formula  space group  case  experiment  method  remark  result
Cd4Se3S  Pm-3m, no. 221  +2% biaxial strain in the (001) plane  -  rSCAN  doubtful  average DOS within approximately ±0.2 eV of the Fermi level 0.044 states/eV per atom
VTa2NbSe8  Pmmm, no. 47  -  -  LDA  -  average DOS within approximately ±0.4 eV of the Fermi level 0.646 states/eV per atom; spin polarisation near the Fermi level 9.30 %; maximum spin magnetic moment on a single atom 0.577 μ_B
Sn2CdSeTe2  P3m1  -  -  PBE  -  bulk modulus B 42 GPa
InGaSbAs  Cm, no. 8  -  -  PBEsol  -  ΔHf -0.12 eV/atom
InLiH2F2  R3m, no. 160  -  -  RPBE  -  direction-averaged hole mass mh (harmonic mean) 0.863 m_0
MgHgSeTe  R3m  -1.5% uniaxial strain along [1-100]  -  r2SCAN  -  theoretical minimum vertical band gap 0.598 eV
TiPdGe  P4/nmm, no. 129  -  -  r2SCAN  -  ΔHf -0.44 eV/atom
Au2CuIn3Sn6  P3m1  -  -  PBEsol  -  average DOS within approximately ±0.4 eV of the Fermi level 0.444 states/eV per atom
CoRh2NiAl4  I4mm  -  -  SevenNet-l3i5 (machine-learned potential)  -  bulk modulus B 177 GPa
Ga2AlP3  P3m1, no. 156  -  -  PBE  -  volume 20.9 Å^3/atom
Cs2PtC2  P-3m1, no. 164  -0.75% biaxial strain in the (10-10) plane  -  GLLB-SC  -  conduction-band effective mass 0.38 m_0
In5Sb4Bi  R3m, no. 160  -  -  PBE  -  volume 37.3 Å^3/atom
hexagonal-diamond Ge  P63/mmc, no. 194  -  highest zone-centre phonon 299 cm⁻¹ (4-layer polytype, powder, Raman)  PBE  without LO-TO splitting  highest phonon wavenumber at q = 0 (without LO–TO splitting) 273 cm⁻¹
quartz-type GeO2  -  -  C11 68.1 GPa (single crystal, Brillouin scattering), C12 25.1 GPa (single crystal, Brillouin scattering), C13 32 GPa (single crystal, Brillouin scattering), C33 118 GPa (single crystal, Brillouin scattering); GeO2 (amorphous): shear modulus 18 GPa; GeO2 (amorphous, vitreous): Young's modulus 43.3 GPa (298 K)  PET-OMat-S (machine-learned potential)  -  VRH shear modulus G 27.57 GPa; E_VRH 66.46 GPa; C11 60.93 GPa; C12 18.31 GPa; C13 23.19 GPa; C33 96.18 GPa
Si7C3  R3m, no. 160  -1.5% biaxial strain in the (0001) plane  -  PET-OMAD-S (machine-learned potential)  -  volume 13.2 Å^3/atom
1T-PtSe2  P-3m1  -1.5% biaxial strain in the (0001) plane  unstrained PtSe2 (P-3m1): volume 20.18 Å³/atom (diffraction)  PBE+D3(BJ)  -  volume 19.6 Å^3/atom
CdCl2  R-3m, no. 166  +2% biaxial strain in the (0001) plane, other dimensions held  unstrained CdCl2 (R-3m): band gap 6.4 eV (single crystal, near-normal-incidence reflectance)  HSE06@PBE  -  theoretical band gap 4.61 eV
Mg6S4SeTe  P3m1, no. 156  -  -  HSEsol  -  theoretical minimum vertical band gap 1.962 eV
Ga5PAs4  R3m, no. 160  -  GaP0.2As0.8 (alloy, F-43m): band gap 1.65 eV (300 K, direct, electroreflectance)  r2SCAN  -  theoretical minimum vertical band gap 1.150 eV
WMo3N4  C2/m  -  -  PBE  without LO-TO splitting  highest phonon wavenumber at q = 0 (without LO–TO splitting) 608 cm⁻¹
Pb2ZrTiO6  R3m, no. 160  -  PbZr0.5Ti0.5O3 (alloy): static permittivity 1800  PBEsol  -  static dielectric constant 140.4
Fe3Co4Pt  I4/mmm, no. 139  -  -  LDA  -  magnetic moment per atom 1.81 μB per atom
HfZrNbN3  Imm2  -  -  PBE  -  maximum distance from Zr to its first-shell neighbors 2.313 angstrom
ZrGeSi2O8  P2/m, no. 10  -  -  PBE  -  theoretical band gap 1.48 eV
cubic perovskite LaAlO3  -  +2.4% biaxial strain in the (111) plane  unstrained LaAlO3 (perovskite): band gap 5.6 eV (d-state bandgap)  GW (G₀W₀@PBE)  -  theoretical band gap 4.62 eV
HfZrO4  P-4m2, no. 115  -2.25% biaxial strain in the (001) plane  -  PBE  -  ε⊥ (normal to the (001) plane) 1.117 %
In4Te2SeS  P3m1  P3m1 order with 12% unlike pairs  -  PET-OMAD-S+D3(BJ) (machine-learned potential)  -  bulk modulus B 33 GPa
MnFe3  Pm-3m  -  -  r2SCAN  -  magnetic moment per atom 3.03 μB per atom
Pt3NiAl4  R3, no. 146  +2.4% biaxial strain in the (0001) plane  -  rSCAN  doubtful  average DOS within approximately ±0.2 eV of the Fermi level 0.193 states/eV per atom
CdZnSSe  P3m1  at 1 GPa  -  PBE  -  frequency of the lowest Γ-point optical mode (negative values denote imaginary frequencies) 34.30 cm⁻¹
NaB  P63/mmc  -  -  r2SCAN  -  volume 15.0 Å^3/atom
rutile CoF2  -  -  -  rSCAN  -  magnetic moment per atom 0.00 μB per atom